* C8H9N3O2S2 (P-1): r2SCAN meta-GGA (remark: doubtful: it includes the strain energy of another functional's geometry) formation enthalpy -0.19 eV per atom
* PdCo2Pt5Ni2 (P2/m): HSE06 hybrid DFT calculated VBM–CBM gap 0.00 eV
* B20 RuGe: DFT-LDA (remark: doubtful: the gap is so narrow that the bands may be crossed or inverted) calculated smallest direct gap 0.241 eV; vs measured: band gap 0.15 eV (B20 cubic, ceramic, electrical resistivity)
* RuFeP2 (P21/m): DFT (PBEsol) formation enthalpy -0.69 eV per atom